MgZn3S4 (C2/m), on the lattice of MgCd3S4 by HSE06 -> calculated band gap 2.07 eV [lab value: Zn0.75Mg0.25S (alloy, P63mc): band gap = 3.95 eV (film, 300 K, optical transmission)]
zinc-blende magnesium telluride, uniaxially strained by +2.4% along [110] by r2SCAN -> crystallographic density Dx 3.715 g/cc, avg. NN distance rNN 2.799 Å, minimum first-shell distance around Te 2.799 Å, maximum first-shell bond length around tellurium 2.811 Å, mean lateral strain ε_lat -0.816 % [lab value: unstrained MgTe (wurtzite, P63mc): density = 3.85 g/cm³]
Ag3VTe4 (P-43m) by AM05 -> volume per atom 31.6 Å³/atom
Ba2NF (R-3m), +0.8% equibiaxial strain in (0001) by r2SCAN -> lowest optical-branch frequency at the BZ center (negative for an imaginary mode) 49.41 cm-1
YbPtSb (F-43m) by rMS-RPBEl (remark: 4f levels left out) -> calculated band gap 0.00 eV
CsAgSiF6 (P312) by HISS -> calculated Eg^dir 6.391 eV
AlPbO3 (P-31m) by r2SCAN -> crystallographic density Dx 6.276 g/cc, avg. NN distance rNN 1.935 Å, cell length a 5.058 Å, c-axis lattice parameter 6.739 Å, mean Pb-site bond distance (CN = 3) 2.086 Å
Mo5CuAl2 (P-4m2) by r2SCAN+SOC -> DOS near EF (about ±0.2 eV) 0.575 states/eV per atom
Sc5Rh (C2/m) by r2SCAN -> DOS near EF (about ±0.2 eV) 1.184 states/eV per atom
Sn3Si2 (Imm2), uniaxially strained by +1% along [010] by r2SCAN (remark: without LO-TO splitting) -> ω_max(Γ) 383 cm-1
Cu2TiSnO6 (Pmm2) by rVV10 (remark: not the ground state) -> heat of formation -1.61 eV per atom
Zn2HgAsI3 (Pm), +0.8% equibiaxial strain in (010) by PET-OMAD-S (machine-learned potential) -> volume per atom 33.8 Å³/atom
Pd3Cu2In (P-6m2) by r2SCAN -> volume per atom 15.1 Å³/atom
BaNiSi (P4/nmm) by BEEF-vdW -> DOS near EF (about ±0.4 eV) 0.770 states/eV per atom
Y2GeO5 (Cmc21), +1% biaxial strain in the (001) plane by PBEsol -> lowest optical-branch frequency at the BZ center (negative for an imaginary mode) 87.05 cm-1, mean high-frequency relative permittivity 4.081, directionally averaged long-wavelength refractive index 2.020 [lab value: unstrained Y2GeO5 (phase not stated): refractive index = 1.848]
Lu2BiTe (C2/m) by optPBE-vdW -> DOS near EF (about ±0.4 eV) 0.449 states/eV per atom
Li2ThGeSeS3 (Pm) by revTPSS -> calculated band gap 1.26 eV
MgHf3N4 (Pm-3m) by HSE06 -> volume per atom 11.3 Å³/atom
CsLaSSe (R3m) by HSE06 -> heat of formation -2.04 eV per atom
HfVB4 (Pmmm), 1 + 1 superlattice by RPA@r2SCAN -> heat of formation -0.81 eV per atom
Ca3Zn5O8 (P3m1) by GW (G0W0@HSE06) -> calculated band gap 3.23 eV
Ti3Pd5 (P4/mmm), -1.5% equibiaxial strain in (001) by r2SCAN -> volume per atom 15.2 Å³/atom
TaAu (Cmme), at 10 GPa by WC -> DOS near EF (about ±0.2 eV) 0.666 states/eV per atom, Fermi velocity averaged over the Fermi surface 5.030 10⁵ m/s
MgInAlSe4 (I-4) by r2SCAN -> lowest optical-branch frequency at the BZ center (negative for an imaginary mode) 71.25 cm-1, mean high-frequency relative permittivity 5.322, directionally averaged long-wavelength refractive index 2.307, birefringence (ne − no) 0.038
BeAg2SnTeSe3 (P1) by r2SCAN+D3(BJ) -> enthalpy of mixing ΔH_mix from the I-4 end members BeAg2SnSe4 and BeAg2SnTe4 7.652 meV/atom
Hf5Mo (Cmmm), same cell size and shape as Ta5Mo by HSE06 -> calculated band gap 0.00 eV
BeCd2S2Se (I-4m2) by r2SCAN -> heat of formation -0.81 eV per atom
Hg4S3Te (P-4m2), same cell size and shape as Cd4S3Te by B1WC (remark: doubtful: the k-mesh, or the interpolation on it, may be too coarse) -> calculated band gap 0.42 eV
CuO (cupric oxide) (F-43m), uniaxially strained by -1.2% along [110] by r2SCAN -> lowest optical-branch frequency at the BZ center (negative for an imaginary mode) 319.3 cm-1
Al5C3N (P6_3mc), uniaxial strain ∥ [11-20]: +1%, transverse dimensions constant by PBEsol -> lowest optical-branch frequency at the BZ center (negative for an imaginary mode) 80.37 cm-1, mean high-frequency relative permittivity 7.308, directionally averaged long-wavelength refractive index 2.703
LuFeNO (P4/mmm) by PBEsol -> volume per atom 11.4 Å³/atom
D03-ordered triiron aluminide by LAK -> volume per atom 12.9 Å³/atom